C2H6KNO4S2 (P21/c): theory against experiment

Volume: calculated: r2SCAN+rVV10 11.08 Å³/atom | lab: 11.51 Å³/atom (diffraction)